Calculated properties

Formula  Space group  System  Method  Cell volume per atom [Å3/atom]  experiment
LuNaO$_{2}$  C2/m, monoclinic  -  DFT-PBEsol  13  -
Sn$_{4}$Sr$_{3}$Te$_{7}$  R3, rhombohedral  -  r²SCAN+rVV10  34  -
MoNaKO$_{4}$  Pnma, orthorhombic  -  DFT-r2SCAN  18  -
Pt$_{7}$Pd$_{2}$Bi$_{2}$Te$_{6}$  Cm, monoclinic  -  r²SCAN+rVV10  23  -
Pd$_{2}$HfCa  P4/mmm, tetragonal  -  DFT-r2SCAN  20  -
V$_{6}$TlS$_{8}$  P$\bar{3}$, trigonal  treated as non-magnetic  DFT-r2SCAN  16  -
AlLa$_{3}$SrTe$_{3}$  Pm$\bar{3}$m, cubic  -  r²SCAN+rVV10  34  -
lithium scandium oxide  I4$_{1}$/amd, tetragonal  -  BEEF-vdW  10  -
InAlO3  R3m  -  DFT-r2SCAN  11  -
Ba$_{2}$KBr$_{5}$  P2$_{1}$/c, monoclinic  -  DFT-r2SCAN  36  -
Ti$_{4}$N$_{5}$  P$\bar{1}$, triclinic  -  DFT-r2SCAN  10  -
Al$_{5}$Pt$_{7}$Ir$_{6}$Zr$_{2}$  P4/mmm, tetragonal  -  DFT-r2SCAN  15  -
IrLaP  P2$_{1}$3, cubic  -  DFT-r2SCAN  21  -
AlGaP$_{2}$  R3m, rhombohedral  -  HSE06+D3  20  -
reedmergnerite (NaSi$_{3}$BO$_{8}$)  -  -  DFT-r2SCAN  11  volume 11.33 Å³/atom (diffraction)
DyCa$_{2}$Si$_{3}$  Pnma, orthorhombic  -  DFT-r2SCAN  23  -